Computed values

When a free-standing 2D crystal of tetragonal MgPbO2 (#99) (2 layers) is calculated with PBE0@PBE, the VBM depth below vacuum is 5.20 eV.
We ran PBE+D3 on the (100) surface of AgAl (P2/m) (3.7 Å film) and found that its work function is 4.05 eV.
We ran DFT-PBE on a neutral P vacancy (site 5 of 6) in GaAl5P6 (Cm) (36-atom cell) (remark: doubtful) and found that its net magnetic moment of the simulation cell (spin only) is 0.248 μB and its highest spin magnetic moment among all atomic sites is 0.030 μB.
When a (11-20)-oriented surface of trigonal CdZnSe2 (#156) (4.1 Å film) is calculated with rev-vdW-DF2, the electron affinity is 3.87 eV.
We ran mBJ on a neutral Si monovacancy (VSi) (site 1 of 5) in rhombohedral SnSi13 (#146) (42-atom cell) (remark: doubtful) and found that its net magnetic moment of the simulation cell (spin only) is 0.500 μB and its highest spin magnetic moment among all atomic sites is 0.035 μB.
When a (110)-oriented surface of cubic cadmium(II) telluride (4.7 Å film) is calculated with DFT-PBE, the specific surface energy is 0.17 J/m2.
When GeSe (Pnma) is measured, the electron affinity is 4.27 eV (ionisation energy less the band gap). We ran PW91 on a free-standing 2D crystal of orthorhombic germanium(II) selenide (1 layer) and found that its electron affinity is 3.40 eV.
We ran DFT-PBE on the (11-20) surface of NaSbSSe (R3m) (6.1 Å film) and found that its VBM depth below vacuum is 4.73 eV.
We ran DFT-PBEsol on Te5Se3 (Pm-3m) and found that its density of states within about 0.4 eV of the Fermi energy is 0.558 states/eV per atom and its Γ-point frequency of the computational cell's topmost phonon branch is 173.8 cm^-1.
Experimentally, Ag (Fm-3m) has a work function of 4.3 eV (approximate). When a (10-10)-oriented surface of hcp metallic silver (#194) (7.4 Å film) is calculated with DFT-PBEsol, the work function is 4.51 eV.
As measured, MgZn3O4 (alloy, P63mc) has a band gap of 3.83 eV (film, optical absorption). We ran r²SCAN+rVV10 on O-site P (PO) (next to 4 Zn) in tetragonal MgZn3O4 (#115) (1 in 16) and found that its computed maximum bandgap in the neighbourhood of the Fermi energy is 0.534 eV and its computed gap between the highest occupied and lowest unoccupied levels is 0.000 eV.
When a (11-20)-oriented surface of hexagonal HfSiC2 (#186) (8.3 Å film) is calculated with HSE06@PBE, the computed bandgap energy is 1.83 eV.